At the GGA-PBEsol level, MnHgBeTe₃ [Imm2, #44] (remark: not the ground state) shows a lowest zone-center optical phonon frequency (negative if imaginary) of 26.88 1/cm.
At the HSE level, LaGaSe2 [Pm] shows an electron effective mass of 0.40 m_0.
At the r²SCAN+D3(BJ) level, As₂Se₃ [P-3m1, #164] (+2.4% (0001) biaxial strain, out-of-plane dimension fixed) shows a calculated band gap of 0.5 eV. Experiment gives As2Se3 (P21/c) a band gap of 1.99 eV (an indirect gap, at 10 K, by electroabsorption, on a single crystal).
At the r²SCAN level, AlScSi [P-62m, #189] shows a density of states within about 0.2 eV of the Fermi energy of 0.402 states/eV per atom.
According to DFT-LDA, Ga₂CaAs₂O₇ [R32, #155] has a formation energy from the elements of -2.1 eV atom⁻¹.
At the optPBE-vdW level, VTa₂Si₂Ge [Cmmm, #65] shows a cell volume per atom of 16 Å³ per atom.
According to WC, Ir₂Ti₂Ca [I4/mmm, #139] (at 7.5 GPa) has a density of states within about 0.2 eV of the Fermi energy of 0.796 states/eV per atom.
At the HSE level, Ge₄C [R3m, #160] shows a cell volume per atom of 18 Å³ per atom.